Computed values

formula  space group  system  theory  remark  result  experiment
La2InGaO6  C2/m  -  LAK  -  computed electronic band gap 4.21 eV  -
C1 In4 S2 Si1  I4̄2m  -  LDA  -  hole conductivity effective mass (directional harmonic mean) 0.663 m_e; Voigt–Reuss–Hill shear modulus 30.94 GPa; Hill-averaged Young's modulus 81.02 GPa; ω_max(Γ) of the simulation cell 584.9 cm⁻¹; energy of mixing ΔE_mix (reference states: In₂CS and In₂SiS, both in space group P4̄m2) -2.741 meV/atom; Poisson's ratio (Voigt–Reuss–Hill average) 0.309  -
GeSi7  Pmma  neutral Ge-on-Si antisite (site 2 of 5), 32-atom cell  HSE06  -  computed widest DOS gap near the Fermi level EF 1.082 eV; computed gap between the highest occupied and lowest unoccupied levels 1.082 eV  -
In2 O7 Si2  Fd3̄m  tellurium atom occupying an indium lattice site, substitution level 1/8  r²SCAN  -  computed widest DOS gap near the Fermi level EF 2.822 eV; computed gap between the highest occupied and lowest unoccupied levels 0.000 eV  -
Ba3 Cu4 P4  P3̄m1  neutral phosphorus self-interstitial, supercell of 33 atoms  GGA-PBEsol  -  mean density of states in a window of roughly ±0.4 eV centred on EF 0.329 states/eV per atom  -
Al2 Cd1 O6 Sn1  R3  indium atom occupying a cadmium lattice site, substitution level 1/7  r²SCAN  -  unit-cell edge length a 5.150 Å; c-axis lattice parameter 13.43 Å; mean distance between the dopant and its 3 nearest neighbours 2.115 Å; volumetric strain based on volume per atom 0.229 %  -
Co1 Ge4 Ni1  Fmmm  aluminum atom occupying a germanium lattice site, substitution level 1/16  optB88-vdW  -  mean density of states in a window of roughly ±0.4 eV centred on EF 0.392 states/eV per atom  -
S2 Zr1  -  arsenic atom occupying a sulfur lattice site in a sheet, substitution level 1/24  vdW-DF3-opt2  doubtful  WF 6.43 eV  -
Au1 In2 Ni2  P3m1  cadmium atom occupying a gold lattice site (6-fold site), substitution level 1/6  HSE06  doubtful: it includes the strain energy of another functional's geometry  substitution energy -0.30 eV  -
(100)-oriented Ge1 Mg2 Pt1 Sr1 surface  I4mm  8.8 Å slab  r2SCAN+SOC  -  mean density of states in a window of roughly ±0.2 eV centred on EF 0.470 states/eV per atom  -
epsilon-InSe  -  free-standing 2D crystal, layer count 3  HSE06@PBE  -  computed electronic band gap 1.45 eV  InSe (P-6m2): optical gap 1.9 eV (film, 2 layers, 300 K, photoluminescence)
(010)-oriented Au1 Ca4 N2 Sn1 surface  Amm2  3.5 Å slab  r²SCAN  doubtful: the cells may differ in a second way, such as a distortion that only some of them made, so their differences needn't come from the stated change  WF 2.67 eV  -
Ag3 F2 S1  C2/m  -  GGA-PBEsol  -  unit-cell edge length a 5.963 Å; lattice constant b 11.21 Å; c-axis lattice parameter 3.410 Å  -
zinc-blende AlP  F4̄3m  molybdenum atom occupying an aluminum lattice site, substitution level 1/27  GGA-PBEsol  doubtful  substitution energy 3.09 eV  -
(100)-oriented Fr1 H5 Rb4 surface  Immm  8.5 Å slab  PET-MAD-S 1.6 (machine-learned potential)  -  surface energy γ 0.25 J/m^2  -
Al1 Pb2 Zr5  I4/mcm  -  r²SCAN  -  ΔEf -0.45 eV per atom  -